- YSc3Al2N6 in P2/m: r2SCAN+SOC average volume per atom 11.0 Å^3/atom
- LaAgO3 in Ama2: HSE average volume per atom 14.9 Å^3/atom
- Al2In2N2PAs in P1: HSE average volume per atom 17.4 Å^3/atom
- HgPbS2 in Cm: r2SCAN+rVV10 average volume per atom 27.6 Å^3/atom
- MgTiF6 in Fm-3m: PET-MAD-S 1.6+D3(BJ) (machine-learned potential) average volume per atom 14.1 Å^3/atom
- Co2B in I4/mcm: SevenNet-l3i5 (machine-learned potential) average volume per atom 8.7 Å^3/atom; vs observed: volume = 8.85 Å³/atom (diffraction)
- Li2ZnI4 in Cmmm: r²SCAN average volume per atom 30.1 Å^3/atom; vs observed: Li2ZnI4 (Pnma): volume = 31.79 Å³/atom (diffraction)
- TiZn2Si in P4/mmm, -2% biaxial strain in the (001) plane: DFT-LDA average volume per atom 13.0 Å^3/atom